Calculated properties

Rb3Cl2F5 in P-3m1 by r2SCAN -> V/N 24.8 Å³/atom
TiNb₂ in P3̄m1, No. 164 by r2SCAN -> V/N 17.7 Å³/atom
Y3Pd2Pt4In3 in P-3m1 by r2SCAN -> V/N 19.3 Å³/atom
Sr₂MgH₆ in P3̄m1, No. 164 by rev-vdW-DF2 -> V/N 11.9 Å³/atom
manganese(III) bromide in P3̄1m, No. 162 by r2SCAN+rVV10 -> V/N 27.0 Å³/atom
dimanganese arsenide in P4/nmm, No. 129 by r2SCAN+rVV10 -> V/N 15.1 Å³/atom [experimental value: volume = 14.86 Å³/atom (diffraction)]
Zn2Te3O8 in C2/c by r2SCAN -> V/N 14.8 Å³/atom [experimental value: volume = 14.82 Å³/atom (diffraction)]
ScSbS3 in Pnma by r2SCAN -> V/N 22.2 Å³/atom
calcium tin oxide in R3c, No. 161 by r2SCAN -> V/N 12.6 Å³/atom [experimental value: CaSnO3 (Pm-3m): volume = 10.97 Å³/atom (diffraction)]
Rb2SbF5 in Cmcm by r2SCAN -> V/N 18.6 Å³/atom
CuZnSeBr in P3m1 by r2SCAN -> V/N 22.8 Å³/atom
ThSbSe in P4/nmm, No. 129 by r2SCAN -> V/N 26.9 Å³/atom
SiBr₂Cl₄ in P1, No. 1, no spin by r2SCAN+rVV10 -> V/N 30.2 Å³/atom
LiYCu₂O₄ in P4/mmm, No. 123 by r2SCAN -> V/N 10.9 Å³/atom
trilithium borate in P6₃/m, No. 176 by r2SCAN+rVV10 -> V/N 10.4 Å³/atom [experimental value: Li3BO3 (P21/c): volume = 8.74 Å³/atom (diffraction)]
ScRhH in Pmma, No. 51 by r2SCAN -> V/N 12.0 Å³/atom
Na₅Ir₂(HF₂)F₁₀ in C2, No. 5, no spin by r2SCAN -> V/N 13.0 Å³/atom
antifluorite Li2S in Fm-3m by r2SCAN -> V/N 15.4 Å³/atom [experimental value: volume = 15.62 Å³/atom (diffraction)]
AgNO₃·H₂O in C2, No. 5 by r2SCAN+D4 -> V/N 11.2 Å³/atom
Li₅Bi₆ in Immm, No. 71 by r2SCAN -> V/N 25.3 Å³/atom
silicon mononitride in Pbca, No. 61 by HSE06 -> V/N 11.8 Å³/atom
Be₂Os(CN)₆ in Immm, No. 71 by r2SCAN+rVV10 -> V/N 18.7 Å³/atom
Na₂PtS₂ in Cmc2₁, No. 36 by r2SCAN -> V/N 20.0 Å³/atom
Sc₃AsSe₂Cl₂ in Immm, No. 71 by HSE06+D3 -> V/N 22.7 Å³/atom